Computed values

At the MACE-MPA-0 (machine-learned potential) level, orthorhombic TaNb₃Mo₃Pt [Pmmm, no. 47] shows a shear modulus (Hill average) of 81.03 GPa, a Young's modulus (Hill average) of 218.7 GPa, a highest zone-centre vibration of the computed cell of 229.7 cm⁻¹, an energy of mixing from Nb4Mo3Pt and Ta4Mo3Pt in the Pmmm structure of 1.735 meV/atom, a Poisson's ratio (Hill average) of 0.349 and a longitudinal speed of sound in a polycrystal of 5.500 km/s.

According to BEEF-vdW, In5P4Sb [I-4m2] (-1% biaxial strain in the (001) plane) has a volume of 28.4 Å³/atom.

According to DFT (PBEsol), CdHgSTe [Pmm2] has a shear modulus (Hill average) of 14.59 GPa, a Young's modulus (Hill average) of 39.90 GPa, a Poisson's ratio (Hill average) of 0.367, a longitudinal speed of sound in a polycrystal of 3.224 km/s, a transverse speed of sound in a polycrystal of 1.477 km/s and an elastic Debye temperature of 160.7 K.

According to DFT-LDA, rhombohedral CaSn₂Br₆ [R3̄m, no. 166] has a formation energy of -1.59 eV/atom.

According to AM05, rhombohedral ordered MgSe₀.₅Te₀.₅ [R3̄m, no. 166] has a theoretical smallest direct gap of 1.297 eV.

At the PET-OMAD-S (machine-learned potential) level, monoclinic Sr₅CaAg₄Zn₂ [C2/m, no. 12] shows a shear modulus (Hill average) of 17.44 GPa, a Young's modulus (Hill average) of 44.09 GPa, a highest zone-centre vibration of the computed cell of 158.5 cm⁻¹, an energy of mixing from Ca3Ag2Zn and Sr3Ag2Zn in the Cmmm structure of 6.872 meV/atom, a Poisson's ratio (Hill average) of 0.264 and a longitudinal speed of sound in a polycrystal of 3.225 km/s.

According to r2SCAN+rVV10, trigonal CrCdInF₆ [P312, no. 149] has a largest spin moment on one atom of 2.557 μB.

At the r2SCAN meta-GGA level, orthorhombic Ba₂Br₅ [Ibam, no. 72] shows a longest distance from Br to its first shell of neighbours of 3.933 Å.

At the DFT (PBEsol) level, tetragonal VPd₃Cu₂ [P4/mmm, no. 123] shows a volume of 13.2 Å³/atom.

According to PET-OMat-S (machine-learned potential), tetragonal aluminium antimonide [P4₂/mnm, no. 136] has a volume of 31.9 Å³/atom. In experiments on AlSb (F-43m), the volume is 28.86 Å³/atom (diffraction).

At the DFT (PBEsol) level, Na4ZnAs2 [R-3m] shows a volume of 26.6 Å³/atom.

At the DFT-LDA level, CoAsS [Pmn21] shows a density of states within about 0.2 eV of the Fermi level of 0.103 states/eV per atom.